r²SCAN+SOC run on Ge1 Li1 Zn1 in F-43m finished: enthalpy of formation = 0.1 eV/atom
HISS run on Pd5AuAg2 in P2/m finished: D(E) averaged from about 0.2 eV below to about 0.2 eV above EF = 0.471 states/eV per atom
LDA run on ScGa2N3 in Cmc21 (remark: doubtful: it includes the strain energy of another functional's geometry) finished: enthalpy of formation = -1.3 eV/atom
BEEF-vdW run on ordered MgS0.5Se0.5 in R-3m, under biaxial strain of -3% in the (0001) plane finished: energy difference ΔE with respect to the unstrained lattice = 17.40 meV/atom, average in-plane stress (σxx + σyy)/2 (tensile > 0) = -4.984 GPa
r²SCAN run on luzonite-type In0.25Ga0.75P finished: lowest Γ-point phonon frequency excluding acoustic modes (imaginary reported as negative) = 91.95 1/cm, Tr(κL)/3 at 300 K = 61.54 W/(m K), average lattice thermal conductivity of the isotopically pure crystal at 300 K = 64.47 W/(m K)
PBEsol run on P1 Rb3 Te4 in I-43m finished: lowest Γ-point phonon frequency excluding acoustic modes (imaginary reported as negative) = 26.87 1/cm
PET-MAD-S 1.6+D3(BJ) (machine-learned potential) run on B1 Be2 F2 Fr1 O3 in R32, under biaxial strain of +1% in the (0001) plane finished: energy difference ΔE with respect to the unstrained lattice = 1.792 meV/atom, average in-plane stress (σxx + σyy)/2 (tensile > 0) = 2.061 GPa
PBEsol run on 27R-silicon carbide, under biaxial strain of +1.6% in the (0001) plane finished: volume = 11 Å^3/atom; vs lab value: unstrained SiC (27-layer polytype, R3m): volume = 10.34 Å³/atom (diffraction)
r²SCAN+D3(BJ) run on Bi2S2Te in C2/m, -1.5% uniaxial strain along [100] finished: lattice parameter a = 7.091 Å, unit-cell edge length b = 4.179 Å, lattice constant c = 9.941 Å, calculated density = 7.058 g/cm3, average distance from each atom to its closest neighbor = 2.830 Å, smallest first-neighbour distance of sulfur = 2.732 Å
MS1 run on As1 O6 P1 Sc2 in R3m finished: hole effective mass (harmonic mean over directions) = 5.152 m0, formation energy referenced to the R3m phases of ScAsO3 and ScPO3 = 4.887 meV/atom
r²SCANh run on cubic boron phosphide, shear strain of +3% between the [110] and [001] directions finished: theoretical Eg^dir = 3.830 eV, energy difference ΔE with respect to the unstrained lattice = 6.630 meV/atom, τ_shear = 6.104 GPa; vs lab value: BP (F-43m): smallest direct gap = 4.25 eV (film, photo- and electroreflectance)
PBEsol run on LiSrP in P4/nmm finished: elastic stiffness c13 = 32.11 GPa, elastic stiffness c33 = 62.27 GPa, elastic stiffness c44 = 35.04 GPa, Poisson's ratio from the Hill-averaged bulk and shear moduli = 0.215, longitudinal sound speed in the polycrystalline material = 5.298 km s⁻¹, polycrystalline shear wave velocity = 3.191 km s⁻¹
WC run on B2 Ca1 Ru3 in P6/mmm finished: D(E) averaged from about 0.2 eV below to about 0.2 eV above EF = 1.024 states/eV per atom
HSEsol run on Cu1 Ga2 La1 Zn1 in I-4m2 finished: lowest Γ-point phonon frequency excluding acoustic modes (imaginary reported as negative) = 62.73 1/cm
EAM (force field) run on Co3 Ta1 Ti4 in P4/mmm, +0.8% [110] uniaxial strain finished: lowest Γ-point phonon frequency excluding acoustic modes (imaginary reported as negative) = 78.00 1/cm
rVV10+U run on Er1 P1 Pt1 in F-43m (remark: without LO-TO splitting) finished: highest optical phonon frequency at Γ = 172 1/cm